Computed values

At the AM05 level, Ag2BSe4Tl in I-4 shows a density of states within about 0.2 eV of the Fermi level of 0.061 states/eV per atom. According to LC-ωPBE, NaAlMo2O8 in P-3m1 has an elastic constant C33 of 48.86 GPa, an elastic constant C44 of 27.75 GPa, a Poisson's ratio (Hill average) of 0.236, a longitudinal speed of sound in a polycrystal of 5.265 km/s, a transverse speed of sound in a polycrystal of 3.094 km/s and an elastic Debye temperature of 423.2 K. At the HSE06 level, Ga2LaZn in P4/mmm shows a lowest optical phonon at the zone centre (negative if imaginary) of 22.09 cm⁻¹. At the PET-OMat-S (machine-learned potential) level, C2LaRu in Amm2 (remark: without LO-TO splitting) shows a highest zone-center phonon of 1249 cm⁻¹. According to r²SCAN, KTaO3 in Pm-3m has a lattice constant a of 3.990 Å, a density of 7.006 g/cm³, a mean distance to the nearest neighbour of 2.160 Å, a shortest distance from O to its first shell of neighbours of 1.995 Å and a longest distance from O to its first shell of neighbours of 1.995 Å. As measured, it has a = 3.989 Å (cubic perovskite) and a density of 7.013 g/cm³ (perovskite type, X-ray cell volume). At the r²SCAN level, HfO8PbSr4 in P2/m (sheared by +6.75% between the [001] and [010] axes) shows a lowest optical phonon at the zone centre (negative if imaginary) of 22.86 cm⁻¹, a mean electronic relative permittivity of 3.974 and a long-wavelength refractive index (mean over directions) of 1.994. At the GGA-PBEsol level, FeGa in Pm-3m shows a density of states within about 0.2 eV of the Fermi level of 1.147 states/eV per atom, a mean Fermi velocity of 2.774 10⁵ m/s, a spin polarisation near the Fermi level of -74.15 % and a largest spin moment on one atom of 0.748 μB. At the GW (G0W0@r2SCAN) level, Ag2GeOTe2 in Cmc2_1 shows a calculated band gap of 0.66 eV. At the r²SCAN level, BaGeRhSr in R3m shows a volume of 35.2 Å³ per atom. At the r²SCAN level, Cd3HgSTe3 in Pm (at a pressure of 1.5 GPa) shows a lowest optical phonon at the zone centre (negative if imaginary) of 15.60 cm⁻¹. At the GGA-PBEsol level, Ge2HgMgP4 in I-4 shows a hole mass (harmonic mean over directions) of 0.224 m_e, a shear modulus (Hill average) of 34.05 GPa, a Young's modulus (Hill average) of 88.22 GPa, an elastic constant C11 of 105.8 GPa, an elastic constant C12 of 56.80 GPa and an elastic constant C13 of 57.28 GPa. At the PET-OMat-S (machine-learned potential) level, Co6Sn3TiV2 in Immm (remark: without LO-TO splitting) shows a highest zone-center phonon of 271 cm⁻¹.